{"formula": "LaCrF₆", "sg": "Fm-3m, no. 225", "case": "(001) surface, 8.4 Å thick layer", "xc": "HSE06", "magnetic moment [μB per atom]": 0.38}
{"formula": "2H-tungsten diselenide", "sg": "P6₃/mmc, no. 194", "case": "germanium at the tungsten position, 1 in every 18 substituted", "xc": "r2SCAN+D3(BJ)", "substitution energy [eV]": 4.15}
{"formula": "4H-tin disulfide", "case": "selenium at the tin position, with 25% selenium", "xc": "HSE06+D3", "calculated widest gap near the Fermi level [eV]": 1.134, "calculated gap between filled and empty levels [eV]": 1.134, "lab value": "undoped SnS2 (4-layer polytype, P63mc): band gap 2.22 eV (optical absorption)"}
{"formula": "CoPt₃", "case": "(111) thin film, approx. thickness 11 Å, Fe instead of the outermost Co", "xc": "PBEsol", "magnetic moment [μB per atom]": 0.83}
{"formula": "Ta₂NbWC₂", "sg": "P3m1, no. 156", "case": "(11-20) surface, 7.7 Å thick layer", "xc": "vdW-DF3-opt2", "work function [eV]": 4.03}
{"formula": "Sn₅BiSb₄", "sg": "I4/mmm, no. 139", "xc": "PBEsol", "lowest optical phonon at the zone centre (negative if imaginary) [cm⁻¹]": 15.37}
{"formula": "Ca₂MgPt₂", "case": "(100) thin film, approx. thickness 9 Å, Sr instead of the outermost Ca", "xc": "HISS", "work function [eV]": 2.88}
{"formula": "TiNbGe", "sg": "P-62m, no. 189", "case": "(10-10) surface, 11.9 Å thick layer", "xc": "r2SCAN", "density of states within about 0.2 eV of the Fermi level [states/eV per atom]": 0.759}
{"formula": "Ag₂HgGeSSe₃", "sg": "Cm, no. 8", "case": "(010) surface, 16.6 Å thick layer", "xc": "HISS", "calculated smallest direct gap [eV]": 1.748}
{"formula": "BaYCo₄P₄", "sg": "P4/mmm, no. 123", "case": "(101) surface, 3.5 Å thick layer", "xc": "r2SCAN", "remark": "doubtful", "magnetic moment [μB per atom]": 0.40}
{"formula": "ScRh₂Si₂", "sg": "I4/mmm, no. 139", "case": "(100) surface, 7.9 Å thick layer", "xc": "HSE03", "calculated band gap [eV]": 0.00}
{"formula": "ordered LaP₀.₂As₀.₈", "sg": "Immm, no. 71", "xc": "r2SCAN", "shear modulus (Hill average) [GPa]": 44.42, "Young's modulus (Hill average) [GPa]": 110.2, "Poisson's ratio (Hill average)": 0.241, "longitudinal speed of sound in a polycrystal [km/s]": 4.742, "transverse speed of sound in a polycrystal [km/s]": 2.771, "elastic Debye temperature [K]": 296.3}
{"formula": "Ca2MnTaO6", "sg": "P21/m", "xc": "HSE06", "magnetic moment [μB per atom]": 0.40}
{"formula": "ordered Bi₂Se₀.₅Te₂.₅", "sg": "C2/m, no. 12", "case": "(010) surface, 4.3 Å thick layer", "xc": "PBEsol", "mean distance to the nearest neighbour [Å]": 2.837, "distance between the film's outermost nuclei [Å]": 4.713, "shortest distance between two atoms [Å]": 2.764}
{"formula": "Ta₈Zn", "sg": "I4/mmm, no. 139", "case": "(110) surface, 13.6 Å thick layer", "xc": "r2SCAN+SOC", "density of states within about 0.2 eV of the Fermi level [states/eV per atom]": 0.966}
{"formula": "YNb₂Ru₃", "sg": "P4/mmm, no. 123", "xc": "r2SCAN+SOC", "density of states within about 0.2 eV of the Fermi level [states/eV per atom]": 0.779}
{"formula": "Bi2Sb2S3Te3", "case": "Cd substituting for Bi in a sheet, 1 in 4", "xc": "r2SCAN", "remark": "doubtful", "net spin moment of the cell [μB]": 1}
{"formula": "La₂YB₆", "sg": "R-3m, no. 166", "xc": "r2SCAN", "bulk modulus [GPa]": 127}
{"formula": "BaCu₂Ga₅", "sg": "Immm, no. 71", "case": "cobalt at the copper position, 1 in every 8 substituted", "xc": "PBEsol", "substitution energy [eV]": -0.33}
{"formula": "Cd7S2Te5", "sg": "R3m", "case": "Cu substituting for Cd (site 6 of 7), 1 in 21", "xc": "PBEsol", "remark": "doubtful: it relaxed to a cell whose proportions differ from the given one's by over 8%", "net spin moment of the cell [μB]": 0.373, "largest spin moment on one atom [μB]": 0.069}
{"formula": "MnCoCuNi", "sg": "Pmmm", "xc": "BEEF-vdW", "calculated band gap [eV]": 0.00}
{"formula": "minium (red lead)", "xc": "AM05", "remark": "doubtful: it includes the strain energy of another functional's geometry", "formation energy [eV per atom]": -1.02, "lab value": "formation enthalpy -734.7 kJ/mol, or -1.088 eV/atom (tetragonal, 298 K)"}
{"formula": "Nb₈CN₄", "sg": "P4/mmm, no. 123", "case": "silicon at the carbon position, 1 in every 4 substituted", "xc": "PBEsol", "density of states within about 0.4 eV of the Fermi level [states/eV per atom]": 0.638}
{"formula": "ordered Mg₀.₄Cd₀.₆Se₀.₂Te₀.₈", "sg": "R3m, no. 160", "case": "(11-20) surface, 9.0 Å thick layer", "xc": "PBEsol", "ionization energy [eV]": 5.58}
{"formula": "AgCu", "sg": "Cmmm, no. 65", "xc": "TASK", "density of states within about 0.2 eV of the Fermi level [states/eV per atom]": 0.257}
{"formula": "Rb3AuI2", "sg": "I4/mmm", "case": "neutral Rb vacancy (next to 4 Au and 2 I), 30-atom cell", "xc": "HSE06", "calculated widest gap near the Fermi level [eV]": 2.070, "calculated gap between filled and empty levels [eV]": 0.000, "net spin moment of the cell [μB]": 1, "largest spin moment on one atom [μB]": 0.078}
{"formula": "Cd₂Zn₃HgS₃Se₃", "sg": "Cm, no. 8", "xc": "r2SCAN", "formation energy [eV per atom]": -0.73}
{"formula": "AlB2-type titanium diboride", "sg": "P6/mmm, no. 191", "case": "strontium at the titanium position, 1 in every 8 substituted", "xc": "LDA", "remark": "doubtful: it includes the strain energy of another functional's geometry", "substitution energy [eV]": 7.21}
{"formula": "CuGeO₃ (copper germanate)", "sg": "P2₁/c, no. 14", "xc": "HSE06", "volume [Å³ per atom]": 10.2, "lab value": "CuGeO3 (Pmma): volume 11.95 Å³/atom (diffraction)"}
{"formula": "ordered SrMg₀.₅Zn₀.₅", "sg": "P4/mmm, no. 123", "case": "(110) surface, 11.0 Å thick layer", "xc": "PBEsol", "surface energy [J/m²]": 0.56}
{"formula": "MgAgCu", "sg": "P4/nmm", "xc": "r2SCAN+SOC", "formation energy [eV per atom]": -0.07}
{"formula": "γ′-TiCo₃", "case": "manganese at the titanium position, 1 in every 8 substituted", "xc": "PET-OMat-S (machine-learned potential)", "substitution energy [eV]": 1.17}